Computed values

## tetragonal MgV₄Co₅ (P4/mmm)
r²SCAN results
remark: doubtful
N(E) within ~0.2 eV of EF: 0.487 states/eV per atom
maximum spin magnetic moment on a single atom: 1.512 Bohr magnetons

## InLuGe2O7 (C2/m)
GGA-PBEsol results
cell volume per atom: 13.2 A^3/atom

## trigonal Sn₂TeS₆ (P-31m)
rev-vdW-DF2 results
cell volume per atom: 23.7 A^3/atom

## cubic ScB₁₂ (Fm-3m), under 3 GPa pressure
GGA-PBEsol results
cell volume per atom: 7.6 A^3/atom
expt.: ScB12 (Fm-3m) at ambient pressure: volume 7.80 Å³/atom (diffraction)

## orthorhombic Sb₂Se₃
r2SCAN+rVV10 results
E_form: -0.29 eV per atom
expt.: formation enthalpy -128.7 kJ/mol (298.15 K)

## rhombohedral TaWCo₃Cu (R3m)
r2SCAN+rVV10 results
N(E) within ~0.2 eV of EF: 0.925 states/eV per atom
near-EF spin polarization: -10.42 %
maximum spin magnetic moment on a single atom: 1.869 Bohr magnetons

## monoclinic GdNbO₄, ε_[010] = -2%, uniaxial
PBE0 results
remark: doubtful: the k-points may have missed a band edge, or a crossing of bands
theoretical VBM–CBM gap: 5.92 eV
expt.: unstrained GdNbO4 (monoclinic fergusonite, C2/c): band gap 4.93 eV (powder, UV-vis diffuse reflectance)

## rhombohedral Hf₂Zr₂C₃O (R-3m), under 5 GPa pressure
r²SCAN results
unit-cell edge length a: 3.272 Å
length of lattice vector c: 31.92 Å
D_calc: 9.957 g/cm³
⟨dNN⟩: 2.273 Å
shortest O–neighbor distance in the first coordination shell: 2.370 Å
maximum distance from O to its first-shell neighbors: 2.370 Å

## Pd2Si (P-62m), +1.5% uniaxial strain along [11-20], other dimensions held
r²SCAN results
N(E) within ~0.2 eV of EF: 0.203 states/eV per atom
strain energy: 2.342 meV atom⁻¹
uniaxial stress σ (positive in tension): 3.444 GPa

## monoclinic Ca₃Cu₄In₂ (C2/m)
r²SCAN results
E_form: -0.22 eV per atom

## monoclinic Hf₄ZrS₈Te₂ (C2/m), under 1 GPa pressure
rev-vdW-DF2 results
theoretical VBM–CBM gap: 0.00 eV

## BaCr2O4 (Imma)
r²SCAN results
remark: not the ground state
E_form: -2.42 eV per atom

## cubic Zn₂Si (Fm-3m)
RPA@r2SCAN results
E_form: 0.15 eV per atom

## PdCuAsO (P4/nmm), +0.75% biaxial strain in the (001) plane
SevenNet-l3i5 (machine-learned potential) results
cell volume per atom: 17.2 A^3/atom

## hexagonal CsScTe₂ (P6₃/mmc)
r²SCAN results
cell volume per atom: 36.3 A^3/atom

## orthorhombic Hf₄O₄TeS₃ (Pmm2)
vdW-DF3-opt2 results
remark: doubtful: it includes the strain energy of another functional's geometry
energy difference ΔE with respect to the I4mm arrangement having 57% dissimilar-atom pairs: 9.778 meV atom⁻¹

## Sc3Zn4Si4 (Immm)
GAM results
N(E) within ~0.4 eV of EF: 0.486 states/eV per atom

## orthorhombic ZnSnAsP (I2₁2₁2₁), ε_[100] = +1.2%, uniaxial
OFR2 results
hole effective mass (harmonic mean over directions): 0.097 mₑ

## orthorhombic Na₂SiS₃ (Cmc2₁)
PET-MAD-S 1.6 (machine-learned potential) results
incompressibility: 32 GPa

## Hf3VCo4 (P4/mmm), +1% biaxial strain in the (001) plane
r²SCAN results
total magnetic moment per atom: 0.63 μ_B/atom

## trigonal ZrTiVN₃ (P-3m1), P-3m1 ordering, 0% unlike pairs
SevenNet-0 (machine-learned potential) results
cell volume per atom: 10.1 A^3/atom

## tetragonal BeHgSiSe₄ (I-4), constrained to the BeHgGeSe₄ lattice
GGA-PBEsol results
C33: 60.46 GPa
C44: 32.35 GPa
ν_VRH: 0.250
longitudinal sound velocity vl (polycrystalline): 3.581 km s⁻¹
polycrystalline transverse sound velocity: 2.067 km s⁻¹
Debye temperature from elastic constants: 238.3 K

## C20H20AsF6O4S12 (P-1), at 2 GPa
rVV10 results
maximum distance from H to its first-shell neighbors: 1.100 Å
volume strain εV: -8.927 %

## trigonal BaCuTeO₆ (P-31c)
PBEsol+DMFT results
theoretical VBM–CBM gap: 0.00 eV